When monoclinic CoMoO(PO4) in No. 15 is calculated with HSE06, the formation energy per atom is -1.96 eV/atom.
We ran r2SCAN+rVV10 on hexagonal Pa3TaSb5 in No. 193 and found that its formation energy per atom is -0.55 eV/atom.
When tetragonal Hg2SiTe4 in No. 88 is calculated with PBE, the formation energy per atom is -0.06 eV/atom.
When BaSrInTaO6 in I-4 is calculated with r2SCAN, the formation energy per atom is -2.96 eV/atom.
We ran r2SCAN+rVV10 on hexagonal LiYSe2 in No. 186 and found that its formation energy per atom is -1.93 eV/atom.
We ran r2SCAN+rVV10 on ZnInGaS4 in P3m1 and found that its formation energy per atom is -0.76 eV/atom.
We ran r2SCAN on rhombohedral CuCoF6 in No. 148 and found that its formation energy per atom is -1.92 eV/atom.
When orthorhombic MnPtSi in No. 62 is calculated with PBE, the formation energy per atom is -0.53 eV/atom.
We ran r2SCAN+rVV10 on hexagonal LuBiCl6 in No. 174 and found that its formation energy per atom is -1.89 eV/atom.
When rhombohedral Ac2FeCrO6 in No. 148 is calculated with r2SCAN+U, the formation energy per atom is -3.01 eV/atom.
When triclinic SrCa2TeO6 in No. 2 is calculated with r2SCAN, the formation energy per atom is -2.61 eV/atom.
We ran r2SCAN on orthorhombic KNaCd2P2 in No. 58 and found that its formation energy per atom is -0.42 eV/atom.
When tetragonal RaGdMn2O5 in No. 123 is calculated with r2SCAN, the formation energy per atom is -2.74 eV/atom.
When orthorhombic Na2Sr3Si5 in No. 63 is calculated with PBE, the formation energy per atom is -0.27 eV/atom.
We ran r2SCAN on cubic Ca2SiS4 in No. 227 and found that its formation energy per atom is -1.58 eV/atom.
When ZrMn in Pm-3m (no spin) is calculated with r2SCAN, the formation energy per atom is 0.20 eV/atom.
We ran r2SCAN+U on orthorhombic CoMnF8 in No. 44 and found that its formation energy per atom is -2.04 eV/atom.
When orthorhombic CoRhGe in No. 63 is calculated with r2SCAN, the formation energy per atom is -0.26 eV/atom.
When tetragonal Cs4SnCl6 in No. 129 is calculated with r2SCAN+rVV10, the formation energy per atom is -1.99 eV/atom.
We ran PBE on rhombohedral Sr2Cu2S3 in No. 166 (non-spin-polarized) and found that its formation energy per atom is -1.26 eV/atom.
We ran r2SCAN on trigonal Cs2Np2F13 in No. 147 and found that its formation energy per atom is -3.30 eV/atom.
When KAsTe2 in C2/c is calculated with r2SCAN, the formation energy per atom is -0.51 eV/atom.
We ran PBE on tetragonal NdRu2BeGa2 in No. 123 and found that its formation energy per atom is -0.43 eV/atom.
We ran r2SCAN on tetragonal Lu4BC5 in No. 123 and found that its formation energy per atom is -0.50 eV/atom.
We ran HSE06 on BaGeWN4 in I-4 and found that its formation energy per atom is -0.54 eV/atom.
When orthorhombic RbPbCl3 in No. 62 is calculated with r2SCAN+rVV10, the formation energy per atom is -1.78 eV/atom.
In the lab, Co2TiSi (Fm-3m) shows a formation enthalpy of -245 kJ/mol (give or take 0.018, at 298 K, by direct synthesis calorimetry). We ran r2SCAN on L21 Co2TiSi (non-spin-polarized) and found that its formation energy per atom is -0.52 eV/atom.
When triclinic LiMn2F5 in No. 2 is calculated with PBE, the formation energy per atom is -2.45 eV/atom.
When monoclinic YCoRu3B4 in No. 11 is calculated with r2SCAN, the formation energy per atom is -0.49 eV/atom.
We ran r2SCAN+rVV10 on cubic Cs2SrHgBr6 in No. 225 and found that its formation energy per atom is -1.70 eV/atom.
We ran HSEsol on orthorhombic Tl2TeS2 in No. 36 and found that its formation energy per atom is -0.21 eV/atom.
We ran r2SCAN on tetragonal Fe2RhSi in No. 129 and found that its formation energy per atom is -0.47 eV/atom.